Computed values

1. Hf4CN3 (space group R-3m): PBEsol average volume per atom 11.6 Å³/atom
2. 3R-MoS2 (space group R3m): r²SCAN+D4 average volume per atom 18.1 Å³/atom [experiment: volume 17.68 Å³/atom (diffraction)]